Simulation summary

TiTaO4 (Cmmm); GGA-PBEsol; cell volume per atom 11 Å³ per atom
Al5InTe3Se3, sheet, +4% biaxial strain in its plane; DFT-LDA (remark: doubtful); CBM depth below vacuum 4.2 eV
tetragonal Fe₅Pt₃Ni₂ (#123), under uniaxial strain of -0.75% in the [100] direction; GGA-PBE; calculated Eg 0.0 eV
monoclinic ZrSn₃S₈ (#6); rev-vdW-DF2; cell volume per atom 23 Å³ per atom
trigonal ordered SnSe₀.₂₅Te₁.₇₅ (#156); rev-vdW-DF2; calculated Eg 0.0 eV
rhombohedral ordered Mg₀.₅Zn₀.₅Se (#160); GGA-PBEsol; cell volume per atom 24 Å³ per atom
hexagonal Fe₂PI (#187); PW91; total magnetic moment per atom 1.2 μB/atom
cubic K₂TeBr₆ (#225); PBE0@PBE; calculated Eg 3.2 eV; vs observed: K2TeBr6 (P21/c): optical gap 2.17 eV (optical)
monoclinic Ga₂AlN₃ (#8), (001) in-plane biaxial strain of -0.75%; GGA-PBEsol; d_max from Ga to its first coordination shell 1.959 Å; out-of-plane strain normal to (001) 0.566 %
tetragonal Na₂La₂Si₃O₁₀ (#139), (001) in-plane biaxial strain of -0.8%; PET-OMAD-S (machine-learned potential); strain energy per atom 2.112 meV/atom; mean in-plane normal stress in the tension-positive convention -2.943 GPa
tetragonal MnCuZnAl (#99), at p = 12 GPa; GGA-PBE; cell volume per atom 12 Å³ per atom
trigonal ScBN₂ (#156); PW91 (remark: doubtful); CBM effective mass 0.98 m_0
monoclinic La₂V₂O₉ (#12), at p = 2.5 GPa; GGA-PBEsol; cell volume per atom 13 Å³ per atom
cubic BaZrO₃ (#221), P4mm symmetry prior to optimization; SevenNet-l3i5 (machine-learned potential); cell volume per atom 15 Å³ per atom; vs observed: volume 14.73 Å³/atom (diffraction)
rhombohedral NiCoSi₄ (#166), in the RuCoSi₄ lattice; GGA-PBE; near-Fermi-level density of states (DOS, window half-width ≈ 0.2 eV) 0.244 states/eV per atom
tetragonal RbTcO₄ (#88), at p = 3 GPa; r²SCAN (remark: doubtful); direction-averaged hole mass mh (harmonic mean) 4.169 m_0